DFT results

With HSE06, we obtain for La2InNiB2N2 [P-4m2] (remark: without LO-TO splitting) a top optical phonon of 1090 cm⁻¹.
Calculations on ScGaO3 [#167] with r2SCAN (remark: without LO-TO splitting) yield a top optical phonon of 714 cm⁻¹.
With r2SCAN, we obtain for Ga2AlNAs2 [#8] (remark: without LO-TO splitting) a top optical phonon of 675 cm⁻¹.
With rVV10, we obtain for tantalum(IV) sulfide [#166] (+6.75% shear strain between [11-20] and [1-100]) (remark: without LO-TO splitting) a top optical phonon of 359 cm⁻¹. As measured, unstrained TaS2 (2H, P63/mmc) has a highest zone-centre phonon of 400 cm⁻¹ (Raman spectroscopy).